B2 SmCd: calculated and measured properties

Lattice constant a
- calculated, PBEsol: 3.813 Å
- experiment: 3.8 Å (diffraction)

Net moment
- calculated, r²SCAN: 2.958 μB/atom
- calculated, PBEsol: 2.972 μB/atom
- experiment: 0.025 μB (saturation moment per atom, polycrystal, 77 K, magnetization)

Volume
- calculated, MACE-MPA-0 (machine-learned potential): 27.85 Å³/atom
- calculated, PBEsol: 27.71 Å³/atom
- calculated, r²SCAN: 27.27 Å³/atom
- calculated, PET-OMat-S (machine-learned potential): 27.78 Å³/atom
- experiment: 27.44 Å³/atom (diffraction)